{"formula": "LiVO3 (lithium metavanadate)", "sg": "R-3c", "xc": "r2SCAN", "volumetric mass density [g/cm3]": 3.87, "cohesive energy per atom [eV atom⁻¹]": 5.35, "experimental value": "LiVO3 (monoclinic, C2/c): density = 3.0005 g/cm³"}
{"formula": "KNaCeTeO6", "sg": "C2", "case": "without spin polarization", "xc": "r²SCAN+rVV10", "volumetric mass density [g/cm3]": 3.96, "cohesive energy per atom [eV atom⁻¹]": 4.72}
{"formula": "Li3SbS3 (lithium thioantimonate(III))", "sg": "R3c", "xc": "the Bethe-Salpeter equation (on r²SCAN's bands)", "E_b^BSE (lowest singlet exciton) [eV]": 0.522, "first bright exciton energy above S_1 [meV]": 141, "total oscillator strength density of the lowest-lying bright exciton [per nm³]": 0.90, "lowest bright exciton oscillator strength for optimally polarised light [per nm³]": 2.7, "exciton singlet–triplet splitting [meV]": 305.3}
{"formula": "PtGeS", "sg": "Pmn2_1", "case": "temperature: 300", "xc": "PBEsol", "largest principal value of the PBEsol BTE lattice thermal conductivity tensor at 300 K [W/m-K]": 39.21, "smallest principal value of the PBEsol BTE lattice thermal conductivity tensor at 300 K [W/m-K]": 27.32, "lattice thermal conductivity anisotropy κ_max/κ_min at 300 K (PBEsol, BTE)": 1.44, "orientation-averaged κ_ph at 300 K with all elements monoisotopic, from PBEsol Boltzmann transport [W/m-K]": 33.35, "average phonon linewidth-to-frequency ratio at 300 K from the Boltzmann transport equation with PBEsol [%]": 0.3, "mean free path at which the normalised cumulative κ_ph reaches 0.5 at 300 K in PBEsol BTE calculations [nm]": 149.6}
{"formula": "Sb2O2(CO3)", "sg": "C222_1", "xc": "r2SCAN", "high-frequency dielectric constant": 5.63}
{"formula": "Ta(TeO3)2Cl", "sg": "R-3m", "xc": "r²SCAN+rVV10", "net magnetic moment μ [μ_B/atom]": 0.00}
{"formula": "YAgS2", "sg": "I41md", "xc": "r2SCAN", "theoretical Kane energy at the minimum direct band gap [eV]": 2.97}
{"formula": "KAuI2 (potassium diiodoaurate(I))", "sg": "I4/mcm", "xc": "HSE06", "theoretical energy gap [eV]": 3.73}
{"formula": "Cs4Ag3AuI8", "sg": "Pm", "xc": "HSE06", "theoretical E_g^SOC [eV]": 2.81}
{"formula": "FeN (iron mononitride)", "sg": "F-43m", "xc": "HSE06", "atomic volume [Å³/atom]": 11.3, "experimental value": "volume = 9.99 Å³/atom (diffraction)"}
{"formula": "2H-NaTaS2", "case": "temperature: 300", "xc": "r2SCAN", "highest principal lattice thermal conductivity (LTC) at 300 K from an r2SCAN phonon BTE calculation [W/m-K]": 26.07, "lattice thermal conductivity along the least conductive direction at 300 K (r2SCAN) [W/m-K]": 5.68, "r2SCAN anisotropy ratio (max/min) of the lattice thermal conductivity κ_L at 300 K": 4.6, "κ_L (avg., isotopically pure, 300 K, r2SCAN-BTE) [W/m-K]": 19.39, "mean relative phonon linewidth at 300 K (r2SCAN) [%]": 0.8, "coherence fraction κ_C/(κ_P + κ_C) at 300 K from r2SCAN BTE calculations [%]": 0.0}
{"formula": "elpasolite K2NaInF6", "xc": "HSE06", "atomic volume [Å³/atom]": 16.0}